Computed values

At the PET-OMat-S (machine-learned potential) level, KNbS2 [P-6m2] shows an E_form of -1.18 eV atom⁻¹. At the PBEsol level, ordered Cd0.8Zn0.2O [R3m] (at 4 GPa) shows a reflectance R at λ = 589 nm of 15.24 %, a refractive index n (λ = 589 nm) of 2.052, an extinction coefficient κ (λ = 589 nm) of 0.607, a refractive index n (λ = 193 nm) of 1.912 and an extinction coefficient κ (λ = 193 nm) of 0.669. At the r2SCAN level, AuCaGeZn2 [I4mm] (remark: without LO-TO splitting) shows an ω_max(Γ) of 216 cm⁻¹. At the PET-OMat-S (machine-learned potential) level, Cs2H2Te [C2/c] shows a V/N of 36.4 Å³/atom. According to r2SCAN+D3(BJ), ReSeTe [P63mc] has a calculated E_gap of 0.00 eV. At the PBEsol level, Mo4Ti [C2/m] (+2% equibiaxial strain in (010)) shows a V/N of 15.6 Å³/atom. At the r2SCAN level, BaLa5Te8 [I-4] shows a bulk elastic modulus of 48 GPa. According to LDA (VWN), CuInMn2 [F-43m] has a net magnetic moment μ of 0.07 μB per atom. According to HSE06, HgAsSb [P3m1] (+2% biaxial strain in the (0001) plane) (remark: doubtful) has a strain energy per atom of 3.045 meV atom⁻¹. According to BEEF-vdW, Heusler Co2FeIn has an average DOS within approximately ±0.2 eV of the Fermi level of 0.437 states/eV per atom, an average band velocity magnitude at EF of 4.692 10⁵ m/s, a spin polarization near EF of -5.46 %, an arithmetic mean of the Voigt and Reuss shear moduli of 61.69 GPa, an E_Hill of 162.8 GPa and an elastic stiffness coefficient c11 of 198.3 GPa. According to WC, CaS3V [Cmc21] has a net magnetic moment μ of 0.12 μB per atom. At the PBEsol level, P3Rh4Sr [P4/mmm] shows an E_form of -0.94 eV atom⁻¹. At the LAK level, O8PSc2V [I-4m2] (at 6 GPa) shows a V/N of 11.0 Å³/atom. According to PBEsol, BaIn3 [Pm-3m] has a V/N of 29.6 Å³/atom. At the HSE06 level, GeSc2Se4 [Fd-3m] shows a calculated E_gap of 1.38 eV. At the SevenNet-0 (machine-learned potential) level, Ca2MoO5 [C2] (-2.25% equibiaxial strain in (001)) shows a V/N of 15.1 Å³/atom. According to HSE06, CaAl2O4 (monocalcium aluminate) [P21/m] has a V/N of 10.3 Å³/atom. As measured, CaAl2O4 (P21/c) has a volume of 12.76 Å³/atom (diffraction). At the r2SCAN level, Pd3Mg7 [Im-3m] shows a V/N of 19.8 Å³/atom. According to PET-OMat-S (machine-learned potential), I4K2Pb [Imma] (remark: without LO-TO splitting) has an ω_max(Γ) of 150 cm⁻¹. At the r2SCAN level, CaFeOTe [P21/m] (-2% biaxial strain in the (001) plane) shows a maximum first-shell Ca–neighbour separation r_max of 2.285 Å and a strain component in the direction normal to (001) of 0.631 %. At the HSE06+D3 level, C2H6Zn [P21/c] (remark: doubtful: two programs disagree under rVV10) shows a V/N of 10.0 Å³/atom. At the r2SCAN+rVV10 level, C4H8N10O8 [P-1] (remark: doubtful) shows a hole conductivity effective mass (directional harmonic mean) of 5.979 m_0. According to HSE06, C4Ir5RuTa2 [I4/mmm] has an average DOS within approximately ±0.4 eV of the Fermi level of 0.287 states/eV per atom. At the rev-vdW-DF2 level, Nb2Re2S5Te3 [P3m1] (-1% biaxial strain in the (0001) plane) shows a V/N of 20.1 Å³/atom.